LiNiN in P-6m2, hexagonal was studied in DFT (PBE), where its volume equals 13.0 Å3/atom.
AuBeAl in F-43m, cubic was studied in r2SCAN meta-GGA, where its volume equals 16.1 Å3/atom.
Sr2PtO3 in Immm was studied in HSE06 hybrid DFT, where its volume equals 15.2 Å3/atom.
CaThPt2Sb2 in P-4m2, tetragonal was studied in optB86b-vdW, where its volume equals 25.3 Å3/atom.
K3TaTe4 in Cmc21 was studied in DFT (PBE), where its volume equals 41.0 Å3/atom.
Cs2CuO3 in P-1 was studied in r2SCAN+rVV10, where its volume equals 23.1 Å3/atom.
Within DFT (PBE), BeF2 (beryllium fluoride) in P3121, trigonal is found to have a volume of 14.1 Å3/atom. Measurements on BeF2 (P6222) find a volume of 12.43 Å³/atom (diffraction).
SrCu2As4 in I4/mmm, tetragonal was studied in HSEsol, where its volume equals 21.6 Å3/atom.
MnBrCl in P21212 was studied in r2SCAN+U+rVV10, where its volume equals 24.4 Å3/atom.
Within DFT (PBE), Cs2NaLuCl6 in P-3m1, trigonal is found to have a volume of 34.5 Å3/atom.
Within r2SCAN meta-GGA, NiB4 in Pnnm, orthorhombic is found to have a volume of 7.4 Å3/atom.
Cs2OsI6 in I4/mmm was studied in r2SCAN meta-GGA, where its volume equals 43.1 Å3/atom.
RhTe (rhodium monotelluride) in R-3m, rhombohedral was studied in r2SCAN+rVV10, where its volume equals 21.8 Å3/atom. In the lab, RhTe (P63/mmc) shows a volume of 19.51 Å³/atom (diffraction).
Yb2VO4 in P42/ncm, tetragonal was studied in r2SCAN+U, where its volume equals 12.2 Å3/atom.
Within r2SCAN+rVV10, Cs2Cr3S4 in Cm, monoclinic is found to have a volume of 26.4 Å3/atom.
Within r2SCAN+rVV10, Li4NBr in R-3m, rhombohedral is found to have a volume of 13.4 Å3/atom.
Within r2SCAN+U, Na3Mn2O5 in P-1, triclinic is found to have a volume of 10.3 Å3/atom.
Within r2SCAN meta-GGA, Ni3SnP6 in C2/c, monoclinic is found to have a volume of 16.5 Å3/atom.
NbI4 in Cc was studied in r2SCAN+rVV10, where its volume equals 35.8 Å3/atom.
SrLuRu4Ge4 in P4/mmm, tetragonal was studied in r2SCAN meta-GGA, where its volume equals 18.3 Å3/atom.
CsTlF3 in I4/m was studied in r2SCAN+rVV10, where its volume equals 21.2 Å3/atom.
KTlSe2 in I4/mcm was studied in DFT (PBE), where its volume equals 31.0 Å3/atom.
CsCuHfS3 in Cmcm, orthorhombic was studied in r2SCAN meta-GGA, where its volume equals 23.8 Å3/atom.
Within r2SCAN meta-GGA, arsenopyrite-type FeAsSe is found to have a volume of 15.7 Å3/atom.